formula; symmetry; case; method; remark; magnetic moment [μB per atom]; lab value
RuInO4; P21/c; -; vdW-DF-cx; -; 0.2; -
rhombohedral RuAlO3; R-3; -; r2SCAN; -; 0.2; -
tetragonal Fe2Co5Zn; I4/mmm; -; HSE06; -; 1.9; -
rhombohedral BaOsF6; R-3m; -; SCAN+rVV10; -; 0.2; -
rhombohedral RuCo3Ni3; R3m; (0001) biaxial strain, ε = +2.25%; r2SCAN; -; 1.2; -
rhombohedral RbCeS2; R-3m; +2.25% [11-20]/[0001] shear strain; HSE06; -; 0.2; -
tetragonal Mn2CoInN; P4/mmm; (001) biaxial strain, ε = -2%; HSE06; -; 1.5; -
orthorhombic CrGa2As2; Ibam; -; PBEsol; -; 0.4; -
monoclinic CoAu6In2; C2/m; -; BLYP; -; 0.2; -
tetragonal Ta2FeCu; P4/mmm; cell parameters taken from Hf2FeCu; r2SCAN; -; 0.3; -
tetragonal Sr2RuZnO6; I4/m; -; WC; -; 0.2; -
orthorhombic Fe5Co6Pb; Immm; -; PBEsol; -; 1.9; -
tetragonal Ni3Cu; I4/mmm; -; HSE12s; doubtful: the run may have ended in a false, metastable or unconverged electronic or spin state; 0.6; -
tetragonal SrCo3O4; P4/mmm; -; PBEsol; doubtful; 0.6; -
orthorhombic CuGeO3; -; +1.5% [001]/[100] shear strain; OFR2; doubtful: the run may have ended in a false, metastable or unconverged electronic or spin state; 0.1; -
tetragonal SrMnP2; I4/mmm; external pressure of 1.5 GPa; WC; -; 0.0; -
Fe3Ni7; C2/m; -; PBEsol; -; 1.3; Fe0.3Ni0.7 (alloy, Fm-3m): saturation moment per atom 1.26 μB (magnetisation)
monoclinic Ca2Ag2MnNi7; Pm; -; MS-PBEl; -; 0.6; -
hexagonal Hf2CuCo3; P6_3/mmc; -; PBEsol; -; 0.1; -
monoclinic Co3Au3Sn2; Pm; -; BEEF-vdW; -; 0.0; -
orthorhombic SrCuO2; -; uniaxial [010] strain of +1%; r2SCAN; -; 0.2; -
tetragonal MnRh5Cu2; I4/mmm; -; HSE06; -; 0.4; -
trigonal Fe3Al2Sn; P-3m1; -; WC; -; 0.2; -
MgVBr6; R-3; -3% biaxial strain in the (0001) plane; HSEsol; -; 0.1; -